Computed values

ScBe4Al in F-43m; DFT (r2SCAN); net moment 0.00 μB/atom
SrNiSnH2 in P6_3/mmc; DFT (r2SCAN); largest atomic moment 0.13 μB; magnetisation 0.07 T; size of the spin polarisation at Fermi level 39 %
tin(II) selenide (SnSe) in P3m1; r²SCAN+rVV10; computed band gap 0.00 eV; vs observed: SnSe (orthorhombic distorted rocksalt): band gap 0.9 eV
AlSbTe in R3; DD-r²SCANH with spin-orbit coupling; excess of the least direct gap over the band gap by DD-r2SCANH 0.34 eV
LiScS2 in R-3m; DFT (r2SCAN); shear modulus 39 GPa; Young's modulus 97 GPa
CdZn3S4 in P-43m; HSEsol; volume 20.5 Å³/atom
La2PoI2 in P-3m1; r²SCAN+rVV10; net moment 0.00 μB/atom
GdMgGa in P-62m; DFT (r2SCAN); energy of formation -0.53 eV/atom
CsYZnTe2S in Cmcm; DFT (r2SCAN); bulk modulus 25 GPa
Cs2SnO2Se in Cmcm; DD-r²SCANH with spin-orbit coupling; excess of the least direct gap over the band gap by DD-r2SCANH 0.00 eV
cubic sodium magnesium trifluoride; DFT (r2SCAN); bulk modulus 79 GPa; vs observed: NaMgF3 (Pnma): bulk modulus 75.6 GPa (single crystal, Brillouin scattering)
PBr3Cl14 in R3; r²SCAN+D4; energy of formation -0.36 eV/atom
chalcopyrite cadmium silicon diarsenide in I-42d; r²SCANh; computed band gap 1.61 eV; vs observed: band gap 1.55 eV (chalcopyrite, at Γ)
Sr2CuTaO6 in C2/m; DFT (r2SCAN); energy of formation -2.64 eV/atom
elpasolite Cs2NaBiF6 in Fm-3m; HSEsol; computed least direct gap 6.59 eV; computed band gap with spin-orbit coupling 5.15 eV; density 5.37 g/cm³; energy above competing phases -12 meV/atom
LiFeS2 in P3m1; DFT (r2SCAN); largest atomic moment 3.47 μB; magnetisation 0.00 T; lead of parallel spins over the best other order -242.3 meV per magnetic atom
Ra2GdBiO6 in Fm-3m; DFT (r2SCAN); volume 16.7 Å³/atom
RbTlSeO3 in P-3m1; hybrid DFT (HSE06); computed least direct gap 3.81 eV
Ba4CrF10 in P-1; r²SCAN+U (remark: the magnetic order is undecided); largest atomic moment 3.04 μB; magnetisation 0.18 T; lead of parallel spins over the best other order -0.1 meV per magnetic atom
Na3FeF6 in Fm-3m; r²SCAN+U; net moment 0.00 μB/atom
Ca2SeI2 in R-3m; r²SCAN+rVV10; net moment 0.00 μB/atom
La3Tl in Pm-3m, (110) surface; DFT (r2SCAN); surface energy 0.94 J/m2
ScCrAl in Imma; DFT (PBE); net moment 0.00 μB/atom
LiGaCr4O8 in F-43m; DFT (r²SCAN); band gap of the r2SCAN run from which G0W0 starts 2.48 eV